{"compound": "Pt4NaSb2", "space_group": "R-3m", "method": "PBE", "formation energy from the elements [eV/atom]": -0.28}
{"compound": "CrErC4", "space_group": "Pbam", "method": "PBE", "formation energy from the elements [eV/atom]": 0.40}
{"compound": "W2NbSi6", "space_group": "C222", "method": "PET-MAD-S 1.6 (machine-learned potential)", "formation energy from the elements [eV/atom]": -0.33}
{"compound": "Hg2MgO3", "space_group": "Cmc21", "method": "LDA", "remark": "doubtful: it includes the strain energy of another functional's geometry", "formation energy from the elements [eV/atom]": -1.20}
{"compound": "GaCo2Ti", "space_group": "P4/mmm", "method": "PBE", "remark": "doubtful: it includes the strain energy of another functional's geometry", "formation energy from the elements [eV/atom]": -0.40, "expt.": "GaCo2Ti (Fm-3m): formation enthalpy = -217 kJ/mol (give or take 0.027, at 298 K, by direct synthesis calorimetry)"}
{"compound": "Sn3HfO8", "space_group": "Cm", "method": "PBEsol", "formation energy from the elements [eV/atom]": -2.11}
{"compound": "Hf2PbBaO6", "space_group": "Pmm2", "method": "r²SCAN", "formation energy from the elements [eV/atom]": -3.30}
{"compound": "TiCo6Ge4Si2", "space_group": "P-6m2", "method": "PBEsol", "formation energy from the elements [eV/atom]": -0.47}
{"compound": "rutile SnO2", "space_group": "P42/mnm", "method": "PBE", "formation energy from the elements [eV/atom]": -1.64, "expt.": "formation enthalpy = -2.01 eV/atom (cassiterite, 298 K)"}
{"compound": "RuTaO4", "space_group": "Cmmm", "method": "r²SCAN", "remark": "doubtful: it includes the strain energy of another functional's geometry", "formation energy from the elements [eV/atom]": -2.13}
{"compound": "Ni2W3", "space_group": "P4/mmm", "method": "vdW-DF-cx", "formation energy from the elements [eV/atom]": 0.10}
{"compound": "Ru5Nb2Ti3", "space_group": "P2/m", "method": "SCAN", "remark": "doubtful: it includes the strain energy of another functional's geometry", "formation energy from the elements [eV/atom]": -0.63}
{"compound": "MoO2", "space_group": "Fm-3m", "method": "PBEsol", "remark": "doubtful: it includes the strain energy of another functional's geometry", "formation energy from the elements [eV/atom]": -1.73, "expt.": "MoO2 (P21/c): formation enthalpy = -588 kJ/mol (298 K)"}
{"compound": "Ga2Cd3Pt3", "space_group": "Pm", "method": "PBE", "formation energy from the elements [eV/atom]": -0.28}
{"compound": "MoW2TaS8", "space_group": "Pmm2", "method": "r2SCAN+D3(BJ)", "formation energy from the elements [eV/atom]": -1.06}
{"compound": "WReS2Se2", "space_group": "P-6m2", "method": "PBE+D3(BJ)", "formation energy from the elements [eV/atom]": -0.52}
{"compound": "Pt3CoGeSi3", "space_group": "Pm", "method": "PBEsol", "formation energy from the elements [eV/atom]": -0.62}
{"compound": "TiHfPb2O6", "space_group": "Fm-3m", "method": "PBE", "remark": "doubtful: it includes the strain energy of another functional's geometry", "formation energy from the elements [eV/atom]": -2.35}
{"compound": "AlScN2", "space_group": "Pmmn", "method": "RPBE", "formation energy from the elements [eV/atom]": -1.30}
{"compound": "Sn6PAs3", "space_group": "R-3m", "method": "r2SCAN+D3(BJ)", "formation energy from the elements [eV/atom]": 0.29}
{"compound": "SnZnSe2", "space_group": "Imma", "method": "optB88-vdW", "formation energy from the elements [eV/atom]": -0.27}
{"compound": "La2Rh2Cd", "space_group": "P4/mbm", "method": "RPBE", "formation energy from the elements [eV/atom]": -0.64}
{"compound": "Cu3Co7", "space_group": "P3m1", "method": "PBE", "formation energy from the elements [eV/atom]": 0.07}
{"compound": "CoCdLi2F7", "space_group": "Ima2", "method": "PBE+U", "formation energy from the elements [eV/atom]": -2.60}